First-principles data

- Ge₃SSeTe(112̄0) surface in P3m1, No. 156, 4.0 Å thin film: PBEsol ionisation energy 4.9 eV
- ordered BeSe₀.₇₅S₀.₂₅ in P4̄3m, No. 215: r²SCAN static k value 7
- TiVSi₄(010) surface in Amm2, No. 38, 7.0 Å thin film: MACE-MPA-0 (machine-learned potential) surface energy σ 1.9 J m-2
- ilmenite lithium metaniobate(101̄1) surface, 17.3 Å thin film: HSE06@PBE electron affinity χ 3.0 eV; vs experiment: LiNbO3 (R3c): electron affinity = 1.5 eV
- Li₃PSeS₃ in Cm, No. 8, Br_Se center, 1 out of 8: PBEsol+D3 total spin magnetic moment of the cell 1 μ_B, max. atomic spin moment ms 0.385 μ_B
- Cu3Ti-type Cu₃Sn(100) surface, 6.4 Å thin film: PBE DOS within ~0.2 eV of EF 0.362 states/eV per atom
- hexagonal trisodium bismuthide(0001) surface in P6₃/mmc, No. 194, 4.8 Å thin film: HSE06 theoretical band-gap energy 0.6 eV; vs experiment: Na3Bi (6-layer polytype, P63/mmc): band gap = 0.07 eV (film, 4 layers, 4.5 K, scanning tunnelling spectroscopy)
- MgSn₂O₃ in Cmme, No. 67, 2D sheet, 1L nanosheet: PBE+D3(BJ) electron affinity χ 2.6 eV
- MgGeP₂ (magnesium germanium diphosphide) in I4̄2d, No. 122, (110) face, 6.2 Å thin film: CHGNet 0.3.0 (machine-learned potential) surface energy σ 0.5 J m-2
- TaW in Cmmm: PBEsol (remark: doubtful: it includes the strain energy of another functional's geometry) heat of formation 0.0 eV/atom
- Hf₂TiC₃(010) surface in Cmmm, No. 65, 6.8 Å thin film: PBEsol workfunction 4.3 eV
- ZrTaNb2N4 in P3m1, (11-20) surface, 4.5 Å film: PBEsol workfunction 3.9 eV